Calculated properties

1. tin (No. 223): OFR2 volume 27.0 Å³ per atom [experimental value: Sn (I41/amd): volume = 27.05 Å³/atom (diffraction)]
2. PtHf2Se6 (No. 148): evGW0@r2SCAN computed smallest valence-to-conduction band gap at the same k-point 2.026 eV
3. Bi6FeO12 (No. 148): PBEsol net spin moment 0.14 μB per atom
4. Al4Ir2Fe (No. 131): WC (remark: doubtful: it includes the strain energy of another functional's geometry) ΔE vs. I4/mmm order -10.06 meV/atom